* trigonal BaZnCu2P2 [P-3m1, no. 164]: SevenNet-0 (machine-learned potential) lowest optical-branch frequency at the BZ center (negative for an imaginary mode) 63.63 cm⁻¹
* monoclinic BaYLiTe3 [P21/m, no. 11]: DFT (r2SCAN) formation energy per atom -1.74 eV/atom
* trigonal In2Zn2O5 [P-3m1, no. 164]: GW (G0W0 from PBE) computed band gap 1.92 eV; vs observed: In2Zn2O5 (phase not stated): band gap 2.9 eV (3.6e+20 carriers per cm³)
* triclinic C3H5N9 [P-1, no. 2], at 3 GPa: r²SCAN+D3(BJ) volume per atom 8.4 A^3/atom; vs observed: C3H5N9 (P-1) at ambient pressure: volume 9.92 Å³/atom (150 K, diffraction)